First-principles data

Q: What does hybrid DFT (HSE06) give for (HF)3(NF3) (P1)?
A: The calculated minimum vertical gap between the valence and conduction bands is 9.25 eV.

Q: What does hybrid DFT (HSE06) give for LiAc2O2(PO4) (P2/c, No. 13)?
A: The calculated minimum vertical gap between the valence and conduction bands is 6.17 eV.

Q: What does hybrid DFT (HSE06) give for NaAlMoO5 (Cc)?
A: The calculated minimum vertical gap between the valence and conduction bands is 3.93 eV.

Q: What does r2SCAN+D4 give for lithium azide (C2/m, No. 12)?
A: The calculated minimum vertical gap between the valence and conduction bands is 4.62 eV.

Q: What does hybrid DFT (HSE06) give for thallium antimony sulfide (P2_1/c, No. 14)?
A: The calculated minimum vertical gap between the valence and conduction bands is 1.41 eV.
In experiments on TlSbS2 (P-1), the smallest direct gap is 1.69 eV (300 K, reflectivity).

Task: estimate the hybrid DFT (HSE06) result for CsRb2Au3As2 (R-3m, No. 166).
Answer: calculated minimum vertical gap between the valence and conduction bands 1.83 eV

Q: What does hybrid DFT (HSE06) give for bismuth sulfochloride (Pnma, No. 62)?
A: The calculated minimum vertical gap between the valence and conduction bands is 2.62 eV.
In the lab, it shows a band gap of 1.9 eV (powder).

Q: What does hybrid DFT (HSE06) give for Bi2InS4Cl (C2/m, No. 12)?
A: The calculated minimum vertical gap between the valence and conduction bands is 2.41 eV.